First-principles data

| Crystal | Space group | System | Functional | Volume [A^3/atom] | experimental value |
|---|---|---|---|---|---|
| trigonal CaLaAuCu | P3m1 | - | GGA-PBEsol | 25.7 | - |
| hexagonal TiCuIn | P63/mmc | - | vdW-DF-C09 | 16.3 | - |
| trigonal CsLiZnTe2 | P3m1 | - | optB86b-vdW | 32.3 | - |
| trigonal LiCaScF6 | P3 | - | HSE06 | 10.7 | - |
| hexagonal CaYPd4Zn2 | P-6m2 | - | r²SCAN | 18.7 | - |
| monoclinic BaSiP2O8 | C2/m | at 3 GPa | r²SCAN | 12.1 | - |
| monoclinic NaLiZnGeSe4 | Pc | - | PET-OMat-S (machine-learned potential) | 26.4 | - |
| hexagonal LiNbO2 (lithium niobite) | P63/mmc | under biaxial strain of +0.8% in the (11-20) plane | r²SCAN | 9.6 | unstrained LiNbO2 (P63/mmc): volume = 9.66 Å³/atom (diffraction) |